In the lab, InS (Pnnm) shows a density of 5.18 g/cm³. Calculations on monoclinic indium(II) sulfide (space group C2/c) (spin polarization neglected) with r²SCAN+rVV10 yield a mass per unit volume of 4.62 g/cm^3 and a cohesive energy of the solid of 3.41 eV per atom. With r²SCAN+rVV10, we obtain for cubic NbAg3Po4 (space group P-43m) an E_form of -0.04 eV per atom. With r2SCAN, we obtain for rhombohedral Pb3As2S8 (space group R-3c) a V/N of 26.3 Å³/atom. With r2SCAN, we obtain for rhombohedral Ta3C2Sb2 (space group R-3m) a V/N of 17.6 Å³/atom. Calculations on orthorhombic Mn2Ni2Sn3 (space group Pnma) with r2SCAN yield a shear modulus of elasticity of 45 GPa and a Young's modulus of elasticity of 116 GPa. With r2SCAN, we obtain for hexagonal Tl3Hf4Zr2N4 (space group P-6m2) a V/N of 16.2 Å³/atom. With RPBE, we obtain for triclinic ScHf6TaGe16 (space group P1) a DFT (RPBE) adsorption energy for H* of -0.12 eV. With r2SCAN, we obtain for tetragonal Sc33GeN31 (space group P4mm) an E_form of -2.07 eV per atom. Calculations on tetragonal MgMnHfO4 (space group P4_122) with r²SCAN+U yield a mass per unit volume of 6.30 g/cm^3 and an E_hull (compound itself excluded from the hull) of 13 meV/atom. In experiments on GeO2 (P42/mnm), the volume is 9.26 Å³/atom (diffraction). With r2SCAN, we obtain for orthorhombic germanium(IV) oxide (space group Pnma) a V/N of 10.1 Å³/atom. With r2SCAN, we obtain for tetragonal Ca5Mg4Si4 (space group I4/m) a calculated bandgap energy of 0.00 eV. With r2SCAN, we obtain for the (20-21) surface of Li3Ca2PN4 (space group P-3m1) an ionization potential of 2.70 eV. Calculations on rhombohedral La4Ni2GaSi3BrF (space group R3m) with r²SCAN+rVV10 yield a V/N of 22.2 Å³/atom. Calculations on trigonal SrLa2Al3O9 (space group P-3m1) with r2SCAN (remark: the magnetic order is undecided) yield a largest atomic magnetic moment of 0.12 μ_B, a saturation magnetization of 0.07 T and a magnitude of the spin polarization at the Fermi level of 61 %. With r2SCAN, we obtain for NbPd3Te (space group Pmmm) a total magnetic moment per atom of 0.00 μB/atom. Calculations on cubic TaPtAl (space group F-43m) with DD-r²SCANH with spin-orbit coupling yield a calculated bandgap energy of 0.93 eV. Calculations on triclinic Ag15GaSn7TcSe8S16 (space group P1) with r²SCAN+rVV10 yield a V/N of 24.6 Å³/atom. Calculations on the (100) surface of cubic Zn4TeO7 (space group F-43m) with r2SCAN (remark: may be polar) yield a specific surface energy of 0.81 J m-2. Calculations on interstitial H in Hg4GeS6 (space group Cc) with a hydrogen-like model (on r²SCAN+rVV10's band mass) (remark: a hydrogen-like estimate) yield a depth of the defect's deepest level from the nearer band edge of 0.00 eV and a donor ionisation energy (E_C − E_D) of 0.00 eV. Calculations on ZnBe3O4 (space group I-42m) with r²SCAN+rVV10 yield a total magnetic moment per atom of 0.00 μB/atom. Calculations on rhombohedral NiHf(BO3)2 (space group R-3) with r2SCAN yield an E_form of -2.66 eV per atom. Calculations on rhombohedral Cs2Cu3O4 (space group R-3m) with r²SCAN+U+rVV10 (remark: the magnetic order is undecided) yield a largest atomic magnetic moment of 0.58 μ_B, a saturation magnetization of 0.22 T and an energy gain of the FM state over the most stable alternative spin configuration of 0.0 meV per magnetic atom. With r2SCAN, we obtain for MnNi2Pt3 (space group Pmmm) (remark: the magnetic order is undecided) a largest atomic magnetic moment of 3.98 μ_B, a saturation magnetization of 0.94 T, a magnitude of the spin polarization at the Fermi level of 50 % and an energy gain of the FM state over the most stable alternative spin configuration of 3 meV per magnetic atom. With r²SCAN+rVV10, we obtain for cubic CsPaO3 (space group Pm-3m) an E_form of -3.36 eV per atom.